Calculated properties

| crystal | symmetry | case | theory | remark | result | measured |
|---|---|---|---|---|---|---|
| magnesium zinc oxide MgZn2O3 | P3m1 | (0001)-plane biaxial strain: +0.75% | PBE | - | strain normal to the (0001) plane -0.750 % | - |
| hexagonal GeO2 | - | +0.75% axial strain in the [11-20] direction | PBE | - | volume 14.4 Å³ per atom | unstrained GeO2 (P3221): volume = 13.53 Å³/atom (diffraction) |
| ordered HgS0.5Se0.5 | P3m1 | +1% axial strain in the [0001] direction | Stillinger-Weber (force field) | without LO-TO splitting | highest zone-center phonon 337 cm⁻¹ | - |
| Nb2VN3 | C2/m | +3% biaxial strain in the (001) plane | PET-OMat-S (machine-learned potential) | - | energy relative to the unstrained cell 29.49 meV/atom; mean in-plane stress, positive in tension 14.75 GPa | - |
| GaS | - | sheet, -0.75% uniaxial strain in its plane, at right angles to a shortest lattice vector | PBEsol | doubtful | mean distance to the nearest neighbour 2.321 Å; shortest distance from Ga to its first shell of neighbours 2.321 Å | - |
| hcp Cu | - | (11-20)-plane biaxial strain: -2.4% | PBE | without LO-TO splitting | highest zone-center phonon 281 cm⁻¹ | - |
| Ga4Se3S | P3m1 | - | PET-OMat-S+D3(BJ) (machine-learned potential) | - | volume 23.8 Å³ per atom | - |
| ordered TiS0.4Se1.6 | P-3m1 | in the Hf5S2Se8 lattice | PBE+D3(BJ) | - | mean distance to the nearest neighbour 2.567 Å; mean distance from the Ti site to its 6 nearest neighbours 2.579 Å | - |
| IrCu3Al8 | C2 | - | r2SCAN | - | density of states within about 0.4 eV of the Fermi level 0.326 states/eV per atom | - |
| GeSb2Se4 | R-3m | - | LDA | doubtful | density of states within about 0.2 eV of the Fermi level 0.297 states/eV per atom | - |
| delta′-NbN | P63/mmc | - | PW91 | - | density of states within about 0.2 eV of the Fermi level 0.200 states/eV per atom | - |
| Ge9C | Cm | - | PBEsol | - | lattice constant a 12.74 Å; lattice constant b 3.856 Å; lattice constant c 9.448 Å; density 5.466 g/cm³; mean distance to the nearest neighbour 2.273 Å; β of the conventional cell 119.4 ° | - |
| lutetium aluminum hafnium oxide LuAlHfO5 | Amm2 | - | mBJ | - | hole mass (harmonic mean over directions) 2.872 m_e | - |
| PdNiGeSi | Pmn2_1 | - | PBE | - | density of states within about 0.2 eV of the Fermi level 0.260 states/eV per atom | - |
| lanthanum vanadium chromium oxide La2VCrO6 | P4/mmm | - | PBE | - | volume 11.9 Å³ per atom | - |
| bismuth aluminum oxide Bi3AlO6 | R3 | - | mBJ | - | electron effective mass 1.93 electron masses | - |
| Al2Cu intermetallic | P4/mmm | - | EAM (force field) | without LO-TO splitting | highest zone-center phonon 328 cm⁻¹ | - |
| Y6AlC2Pb | P4/mmm | (001)-plane biaxial strain: -2% | PBE | - | density of states at the Fermi level 0.301 states/eV per atom | - |
| Ni2AuSn intermetallic | P4/mmm | - | PBE | - | lattice constant a 4.135 Å; lattice constant c 3.499 Å; density 12.02 g/cm³; mean distance to the nearest neighbour 2.708 Å; shortest distance from Au to its first shell of neighbours 2.708 Å; longest distance from Au to its first shell of neighbours 2.924 Å | - |
| lithium hafnium oxide Li8HfO6 | R-3 | +2% axial strain in the [0001] direction | LDA | - | calculated band gap 5.24 eV | - |
| ordered AlAs0.5Sb0.5 | P3m1 | +3% axial strain in the [1-100] direction | PBE0 | - | calculated smallest direct gap 1.203 eV | - |
| ordered Sc0.5In0.5N | R-3m | - | LDA | - | electron effective mass 0.39 electron masses | - |
| B-Nb2O5 | C2/c | -0.5% uniaxial strain along [100] | PBEsol | - | electron effective mass 1.23 electron masses | Nb2O5 (α): electron mass = 4 m_e (oxygen-deficient, n-type, Seebeck effect) |
| Ga2AlB2N5 | Imm2 | (001)-plane biaxial strain: -3.6% | HSE06@PBE | - | calculated smallest direct gap 4.430 eV | - |
| yttrium zinc gallium oxide YZnGaO4 | R3m | - | r2SCAN | - | electron effective mass 0.37 electron masses | - |
| tungsten molybdenum oxide WMoO5 | Amm2 | - | PBEsol | - | volume 13.1 Å³ per atom | - |
| ordered Sc0.25Al0.75N | Pm-3m | under an applied pressure of 12 GPa | MACE-MPA-0+D3(BJ) (machine-learned potential) | - | volume 8.7 Å³ per atom | - |
| calcium zirconium tin oxide Ca2ZrSnO6 | P4/mmm | - | PBEsol | - | volume 13.3 Å³ per atom | - |
| As2S3 | - | sheet | PBEsol | without LO-TO splitting | highest zone-center phonon 399 cm⁻¹ | - |
| In6PAs3Sb2 | P3m1 | (0001)-plane biaxial strain: -3.6% | PBE | - | volume 29.4 Å³ per atom | - |
| GeTe | P6_3mc | - | LDA | doubtful: it includes the strain energy of another functional's geometry | energy relative to the rocksalt structure 192.8 meV/atom | - |
| strontium ruthenium tin oxide Sr2RuSnO6 | I4/m | -0.75% axial strain in the [110] direction | PBE | not the ground state | magnetic moment 0.20 μB per atom | - |